Computed values

[PET-OMat-S+D3(BJ) (machine-learned potential)] Ba2O6SnTi (Fm-3m), external pressure of 5 GPa: volume = 13.2 Å³ per atom
[r²SCAN] PtBiSb (R3): volume = 24.4 Å³ per atom
[r²SCAN] WC-type molybdenum monocarbide: volume = 10.4 Å³ per atom
[PET-OMat-S (machine-learned potential)] Co4TaW (P-6m2): volume = 12.3 Å³ per atom
[GGA-PBEsol] Ba2O6TiZr (P4/mmm), (110) biaxial strain, ε = -1%: volume = 13.4 Å³ per atom
[PET-MAD-S 1.6 (machine-learned potential)] stannite CdCu2SnTe4, external pressure of 1 GPa: volume = 29.7 Å³ per atom
[DFT-LDA] InN4ScY2 (P2/m), (010) biaxial strain, ε = -1.5%: volume = 12.5 Å³ per atom
[PET-MAD-S 1.6 (machine-learned potential)] Ca3F8Pb (Cmmm), (001) biaxial strain, ε = -3%: volume = 14.0 Å³ per atom
[GGA-PBEsol] Ti2NbN3 (I4/mmm): volume = 9.7 Å³ per atom
[PET-MAD-S 1.6 (machine-learned potential)] CdCs2H6Hg (Fm-3m): volume = 15.6 Å³ per atom
[PBEsol+D3(BJ)] BGaNP (P-6m2), external pressure of 1 GPa: volume = 14.3 Å³ per atom
[PBEsol+D3(BJ)] HgS4Zn3 (P3m1): volume = 20.1 Å³ per atom
[r²SCAN] anatase-type zirconium(IV) oxide, uniaxial [001] strain of +3%: volume = 14.5 Å³ per atom [observed: unstrained ZrO2 (P21/c): volume 11.88 Å³/atom (diffraction)]
[PET-OMAD-S (machine-learned potential)] N3Nb2Zr (P-3m1): volume = 10.9 Å³ per atom
[GGA-PBE] Cd2Hg3Se2Te3 (Imm2): volume = 34.3 Å³ per atom
[GFN1-xTB (tight binding)] Ga4P3As (Amm2), at 1.5 GPa: volume = 22.3 Å³ per atom